## LuScGa4S8 (C2/m)
DFT-HSE06 results
volume per atom: 20.7 Å³ per atom

## Ge3S2Se (P4/mmm)
SevenNet-l3i5 (machine-learned potential) results
volume per atom: 21.2 Å³ per atom

## MgBa2SeO6 (Fm-3m, #225)
PET-OMat-S (machine-learned potential) results
volume per atom: 13.2 Å³ per atom

## Nb2C (P-3m1, #164)
BLYP results
volume per atom: 14.8 Å³ per atom

## Al2PAs (P3m1, #156)
GFN1-xTB (tight binding) results
volume per atom: 21.5 Å³ per atom

## NbCaBa2Se6 (C2/m, #12)
DFT-PBEsol results
volume per atom: 27.9 Å³ per atom

## La2RbCsO4 (P-6m2, #187)
MACE-MPA-0 (machine-learned potential) results
volume per atom: 20.9 Å³ per atom

## Zn2InPdBa (I4mm, #107)
DFT-HSE06 results
volume per atom: 24.1 Å³ per atom

## CdI2-type HfS2, pressurized to 4 GPa
PET-OMAD-S+D3(BJ) (machine-learned potential) results
volume per atom: 18.9 Å³ per atom

## SnSe2 (Fd-3m, #227)
DFT (LDA) results
volume per atom: 26.0 Å³ per atom
experimental value: SnSe2 (P-3m1): volume = 25.73 Å³/atom (diffraction)

## Cu2BaTe2 (P-3m1, #164)
DFT-r2SCAN results
volume per atom: 27.3 Å³ per atom

## CuInSiTe3Se (P1)
DFT-PBEsol results
volume per atom: 27.9 Å³ per atom